Au7Pt in Fm-3m
functional: HSE06
remark: doubtful: it includes the strain energy of another functional's geometry
enthalpy of formation: 0.00 eV/atom

LaCuIn in P63/mmc
functional: HSE06
computed bandgap energy: 0.00 eV

In2SiO in R-3m
functional: HSE06
computed bandgap energy: 0.00 eV

YTlSnI6 in P312
functional: evGW0@r2SCAN
computed lowest direct bandgap: 4.335 eV

BaAu2Ga in R-3m, in the unit cell of BaCu2Ga
functional: r2SCAN
mean nearest-neighbour distance: 2.744 Å
average of the 6 shortest interatomic distances from the Au site: 2.722 Å

ordered CuGa0.5Al0.5Se2 in I-4
functional: r2SCAN
lowest ω_opt(Γ) (< 0 if imaginary): 65.09 1/cm

Ni3S in Cmcm, +4.5% (001) biaxial strain, out-of-plane dimension fixed
functional: r2SCAN
mean nearest-neighbour distance: 2.203 Å
shortest Ni–X distance (X in the first shell): 2.160 Å
maximum first-shell bond length around nickel: 2.253 Å

fcc Ir in Fm-3m, -1.5% strain applied along the [111] axis
functional: LDA
density of states N(E) averaged over approximately E_F ± 0.2 eV: 0.899 states/eV per atom
mean Fermi speed: 8.008 10⁵ m/s
direction-averaged ω_p: 10.84 eV
free-carrier plasma energy in the ab plane: 10.87 eV
Drude plasma frequency for light polarized along c: 10.79 eV
(ρλ)_avg over directions: 3.671 10⁻¹⁶ Ω m²
observed: Ir (Fm-3m): product of resistivity and mean free path 3.8 10⁻¹⁶ Ω m² (film, 295 K, by Fuchs' model, Fuchs-Sondheimer fit of resistivity against thickness)

TiAgAl5 in P4/mmm
functional: HSE06
remark: without LO-TO splitting
highest phonon wavenumber at q = 0 (without LO–TO splitting): 327 1/cm

Y2AlSi2 in Immm
functional: AM05
cell volume per atom: 19.8 A^3/atom
observed: volume 20.17 Å³/atom (diffraction)

wurtz-kesterite Cu2ZnSiS4, -2% strain applied along the [100] axis
functional: r2SCAN
cell volume per atom: 17.8 A^3/atom
observed: unstrained Cu2ZnSiS4 (Pmn21): volume 18.26 Å³/atom (296 K, diffraction)

Pb3GeS3Se in R3m, in the unit cell of Pb3SnS3Se
functional: HSE06
computed lowest direct bandgap: 1.050 eV